Simulation summary

When Pt3NiMn4 [I4/mmm, #139] is calculated with r²SCAN, the largest site-resolved magnetic moment is 3.95 μB, the magnetisation μ0M is 0.00 T, the absolute value of the spin polarization at EF is 0.00 % and the lowest energy among non-FM spin configurations, referenced to FM is -142 meV per magnetic atom. When CuCaO2 [I41/amd, #141] is calculated with r²SCAN+U, the largest site-resolved magnetic moment is 0.59 μB, the magnetisation μ0M is 0.00 T and the lowest energy among non-FM spin configurations, referenced to FM is -25 meV per magnetic atom. As measured, CuCaO2 (P4/mmm) has an ordered moment of 0.51 μB (for Cu). We ran r²SCAN on TaMoCrC [P4/nmm] and found that its largest site-resolved magnetic moment is 2.85 μB, its magnetisation μ0M is 0.00 T and its absolute value of the spin polarization at EF is 0.00 %. When VCu2S2 [P-3m1, #164] is calculated with r²SCAN+rVV10, the largest site-resolved magnetic moment is 2.42 μB, the magnetisation μ0M is 0.00 T and the lowest energy among non-FM spin configurations, referenced to FM is -14 meV per magnetic atom. We ran r²SCAN+U on Mg2MnGa2V3O19P4HF [Pm, #6] and found that its largest site-resolved magnetic moment is 3.92 μB, its magnetisation μ0M is 0.00 T and its lowest energy among non-FM spin configurations, referenced to FM is -85 meV per magnetic atom. When V2MgCuO6 [P1, #1] is calculated with r²SCAN+U, the largest site-resolved magnetic moment is 0.71 μB and the magnetisation μ0M is 0.12 T. We ran r²SCAN+rVV10 on Cu3VS3 [C2/m] and found that its largest site-resolved magnetic moment is 1.92 μB, its magnetisation μ0M is 0.22 T, its absolute value of the spin polarization at EF is 99 % and its lowest energy among non-FM spin configurations, referenced to FM is 7.5 meV per magnetic atom. When VIn2AsSe6 [Pc, #7] is calculated with r²SCAN+rVV10 (remark: the magnetic order is undecided), the largest site-resolved magnetic moment is 2.03 μB, the magnetisation μ0M is 0.09 T and the lowest energy among non-FM spin configurations, referenced to FM is 1 meV per magnetic atom. When Rh2NbSn [I4/mmm] is calculated with r²SCAN (remark: the magnetic order is undecided), the largest site-resolved magnetic moment is 0.20 μB, the magnetisation μ0M is 0.10 T, the absolute value of the spin polarization at EF is 21 % and the lowest energy among non-FM spin configurations, referenced to FM is 1 meV per magnetic atom. We ran r²SCAN on RuBaI6 [P-1, #2] and found that its largest site-resolved magnetic moment is 0.76 μB, its magnetisation μ0M is 0.00 T and its lowest energy among non-FM spin configurations, referenced to FM is -10 meV per magnetic atom. When Mn2MoO6 [P2/c] is calculated with r²SCAN+U, the largest site-resolved magnetic moment is 4.09 μB, the magnetisation μ0M is 0.90 T and the lowest energy among non-FM spin configurations, referenced to FM is 1 meV per magnetic atom. We ran r²SCAN on AlMnBa2N3 [P-1, #2] and found that its largest site-resolved magnetic moment is 3.50 μB, its magnetisation μ0M is 0.00 T and its lowest energy among non-FM spin configurations, referenced to FM is -175 meV per magnetic atom. When Sc2B [P-3m1, #164] is calculated with r²SCAN (remark: the magnetic order is undecided), the largest site-resolved magnetic moment is 0.53 μB, the magnetisation μ0M is 0.13 T, the absolute value of the spin polarization at EF is 4 % and the lowest energy among non-FM spin configurations, referenced to FM is 0.0 meV per magnetic atom. When Ni3EuN3 [R-3, #148] is calculated with r²SCAN (remark: the magnetic order is undecided), the largest site-resolved magnetic moment is 6.89 μB, the magnetisation μ0M is 0.46 T, the absolute value of the spin polarization at EF is 36 % and the lowest energy among non-FM spin configurations, referenced to FM is 0.0 meV per magnetic atom. When AlOsFe2 [P4/nmm, #129] is calculated with r²SCAN, the largest site-resolved magnetic moment is 2.75 μB, the magnetisation μ0M is 1.17 T, the absolute value of the spin polarization at EF is 4 % and the lowest energy among non-FM spin configurations, referenced to FM is 8 meV per magnetic atom. When Mn3NiLi2O8 [P4332, #212] is calculated with r²SCAN+U, the largest site-resolved magnetic moment is 2.63 μB, the magnetisation μ0M is 0.60 T and the lowest energy among non-FM spin configurations, referenced to FM is -22 meV per magnetic atom. Experimentally, it has an ordered moment of 2.8 μB (cation-ordered cubic spinel, for Mn, 5 K, neutron powder diffraction) and a saturation moment per atom of 0.4571 μB (cation-ordered cubic spinel, powder, 2 K, VSM magnetization isotherm). We ran r²SCAN on CuPt4Ru2Mn4Li [P4/mmm, #123] and found that its largest site-resolved magnetic moment is 3.76 μB, its magnetisation μ0M is 0.00 T, its absolute value of the spin polarization at EF is 0.00 % and its lowest energy among non-FM spin configurations, referenced to FM is -244 meV per magnetic atom. We ran r²SCAN+U on HfMnLaO5 [P4/nmm, #129] and found that its largest site-resolved magnetic moment is 3.29 μB, its magnetisation μ0M is 0.00 T and its lowest energy among non-FM spin configurations, referenced to FM is -6 meV per magnetic atom. When ScMnMgO4 [P4122, #91] is calculated with r²SCAN+U, the largest site-resolved magnetic moment is 3.35 μB, the magnetisation μ0M is 0.00 T and the lowest energy among non-FM spin configurations, referenced to FM is -5 meV per magnetic atom. We ran r²SCAN on Ga3La5Ba [P4bm, #100] (remark: the magnetic order is undecided) and found that its largest site-resolved magnetic moment is 0.22 μB, its magnetisation μ0M is 0.02 T and its absolute value of the spin polarization at EF is 4 %. We ran r²SCAN on Zr5B3 [I4/mcm, #140] and found that its largest site-resolved magnetic moment is 0.63 μB, its magnetisation μ0M is 0.24 T and its absolute value of the spin polarization at EF is 33 %. We ran r²SCAN+U on TiV2O5 [Cmcm] and found that its largest site-resolved magnetic moment is 1.50 μB, its magnetisation μ0M is 0.00 T and its lowest energy among non-FM spin configurations, referenced to FM is -15.7 meV per magnetic atom. We ran r²SCAN+rVV10 on Ge2TaSe4 [P1, #1] and found that its largest site-resolved magnetic moment is 0.29 μB, its magnetisation μ0M is 0.00 T, its absolute value of the spin polarization at EF is 0.00 % and its lowest energy among non-FM spin configurations, referenced to FM is -9 meV per magnetic atom. We ran r²SCAN on Mo4V2LiN8 [Pbam, #55] and found that its largest site-resolved magnetic moment is 1.08 μB, its magnetisation μ0M is 0.00 T, its absolute value of the spin polarization at EF is 0.00 % and its lowest energy among non-FM spin configurations, referenced to FM is -38 meV per magnetic atom. We ran HSE on Lu2RuO6 [P-1] and found that its largest site-resolved magnetic moment is 0.85 μB, its magnetisation μ0M is 0.00 T and its lowest energy among non-FM spin configurations, referenced to FM is -58 meV per magnetic atom. When AlCo2MnGe2 [P-3m1, #164] is calculated with r²SCAN, the largest site-resolved magnetic moment is 3.51 μB, the magnetisation μ0M is 0.69 T, the absolute value of the spin polarization at EF is 21 % and the lowest energy among non-FM spin configurations, referenced to FM is 21 meV per magnetic atom. When Mo2Mn2Fe2Si5 [Ibam] is calculated with r²SCAN, the largest site-resolved magnetic moment is 2.19 μB, the magnetisation μ0M is 0.00 T, the absolute value of the spin polarization at EF is 0.00 % and the lowest energy among non-FM spin configurations, referenced to FM is -62.5 meV per magnetic atom. We ran r²SCAN+U+rVV10 on MnGeTeO6 [P321] (remark: the magnetic order is undecided) and found that its largest site-resolved magnetic moment is 4.18 μB, its magnetisation μ0M is 0.20 T and its lowest energy among non-FM spin configurations, referenced to FM is -5 meV per magnetic atom. We ran r²SCAN on Co2Cu3Sr2N3 [P4mm, #99] and found that its largest site-resolved magnetic moment is 1.35 μB, its magnetisation μ0M is 0.00 T and its lowest energy among non-FM spin configurations, referenced to FM is -258 meV per magnetic atom. We ran r²SCAN on MnMgEr4 [F-43m, #216] (remark: 4f moments left out) and found that its largest site-resolved magnetic moment is 3.55 μB, its magnetisation μ0M is 0.14 T, its absolute value of the spin polarization at EF is 1 % and its lowest energy among non-FM spin configurations, referenced to FM is 32 meV per magnetic atom. When NiCoLa12Sb10Te2 [Pmm2, #25] is calculated with r²SCAN, the largest site-resolved magnetic moment is 1.77 μB, the magnetisation μ0M is 0.02 T, the absolute value of the spin polarization at EF is 17 % and the lowest energy among non-FM spin configurations, referenced to FM is 6 meV per magnetic atom. We ran r²SCAN on TiNpMgO6 [P42nm, #102] and found that its largest site-resolved magnetic moment is 1.02 μB, its magnetisation μ0M is 0.00 T and its lowest energy among non-FM spin configurations, referenced to FM is -0.7 meV per magnetic atom.